Calculated properties

- divanadium pentasulfide (Fdd2): r2SCAN atomic volume 29.6 Å³/atom
- Ta6O (Fddd): r2SCAN atomic volume 16.3 Å³/atom
- indium(II) telluride (Pnnm): r2SCAN atomic volume 33.3 Å³/atom; vs lab value: InTe (Fm-3m): volume 29.22 Å³/atom (diffraction)
- tetragonal bismuthyl iodide (P4/nmm): r2SCAN+rVV10 atomic volume 24.5 Å³/atom; vs lab value: volume 24.16 Å³/atom (diffraction)
- ordered KIn0.5Ga0.5Sn2 (Cc): r2SCAN atomic volume 30.6 Å³/atom
- TlIn2S4 (Fd-3m): r2SCAN atomic volume 25.3 Å³/atom
- TiNF (Pmmn): rev-vdW-DF2 atomic volume 11.7 Å³/atom
- yttrium oxytungstate (P212121): r2SCAN atomic volume 13.0 Å³/atom; vs lab value: volume 12.98 Å³/atom (diffraction)
- Co2AlSi2 (P3m1): r2SCAN atomic volume 12.0 Å³/atom
- CdInPS (R3m), no spin: HSE06 atomic volume 25.6 Å³/atom
- BePtS2 (P42/mmc): PBEsol atomic volume 16.2 Å³/atom
- Al4Rh2O9 (P-3c1): r2SCAN atomic volume 9.2 Å³/atom
- La5CuCd2 (I4/mcm): PBEsol atomic volume 28.8 Å³/atom
- CaMg(TeO3)2 (Pnma): r2SCAN atomic volume 14.3 Å³/atom
- TaB (Cmcm): r2SCAN atomic volume 11.2 Å³/atom; vs lab value: volume 11.21 Å³/atom (diffraction)
- Zn2GaTaN4 (I-4): r2SCAN atomic volume 12.3 Å³/atom
- CaPt3O6 (Cmmm): r2SCAN atomic volume 11.9 Å³/atom
- Na3PdH5 (P4/mbm): r2SCAN+rVV10 atomic volume 11.9 Å³/atom
- LaAuTe (Pnma): PBEsol atomic volume 27.9 Å³/atom
- Ti2Nb2C3N (R-3m): r2SCAN atomic volume 10.6 Å³/atom
- CdHfF6 (Fm-3m): r2SCAN atomic volume 18.8 Å³/atom
- CaBi (P63/mmc): rev-vdW-DF2 atomic volume 33.6 Å³/atom
- ZrTi2O6 (P1): r2SCAN+rVV10 atomic volume 10.8 Å³/atom
- Ir2GeSiP2 (Pm): HSE06 atomic volume 15.3 Å³/atom